PtGeF8 (Pc), spin-unpolarized | r²SCAN+rVV10 | computed electronic band gap: 1.89 eV
Ba2Zn11Mn2As2Te6Se6 (P-4m2) | HSE | computed electronic band gap: 1.30 eV
ScZrNi2Si2 (P-6m2) | r²SCAN | computed electronic band gap: 0.00 eV
Sr2Mg3S5 (Pmn21) | r²SCAN | computed electronic band gap: 2.65 eV
GeTeSe (P21/m) | HSE | computed electronic band gap: 0.00 eV
Mg2NbN3 (C2/c) | DD-r²SCANH with spin-orbit coupling | computed electronic band gap: 2.71 eV
TiNbWAu (P4/nmm) | r²SCAN | computed electronic band gap: 0.00 eV
GdVO4 (I41/amd) | HSE | computed electronic band gap: 4.52 eV
Na2Ba5Sr10Si32 (P1) | r²SCAN | computed electronic band gap: 0.95 eV
layered double perovskite BaLaCo2O6 | r²SCAN | computed electronic band gap: 0.00 eV
vanadium pentoxide (C2) | HSE | computed electronic band gap: 2.41 eV [experiment: V2O5 (orthorhombic layered (Pmmn)): optical gap 2.38 eV (optical reflectance)]
ZrPt4Al (I4/mmm) | r²SCAN | computed electronic band gap: 0.00 eV
Bi2NbO5 (P2) | r²SCAN+rVV10 | computed electronic band gap: 0.00 eV
TaNb2Se5 (P21/c) | r²SCAN+rVV10 | computed electronic band gap: 0.00 eV
Rb3Au4In (R3m) | r²SCAN | computed electronic band gap: 0.00 eV
OsAl2 (I4/mmm) | HSE | computed electronic band gap: 0.99 eV
CaMgCu2As2 (P21/m) | HSE | computed electronic band gap: 0.24 eV
KTlBiF6 (P31c) | GW (G₀W₀@HSE06) | computed electronic band gap: 6.02 eV
CaNdCo2 (R3m) | r²SCAN (remark: 4f levels left out) | computed electronic band gap: 0.00 eV
Th10Hf5TiO32 (P2) | r²SCAN | computed electronic band gap: 3.89 eV
GaSn2Sb (I-42m) | r²SCAN+rVV10 | computed electronic band gap: 0.00 eV
silver tellurite (P21/c) | HSE | computed electronic band gap: 3.29 eV
NiFeHfO5 (Pbam) | r²SCAN+U | computed electronic band gap: 1.85 eV
Co3In3P4 (Cmc21), spin-unpolarized | r²SCAN+rVV10 | computed electronic band gap: 0.00 eV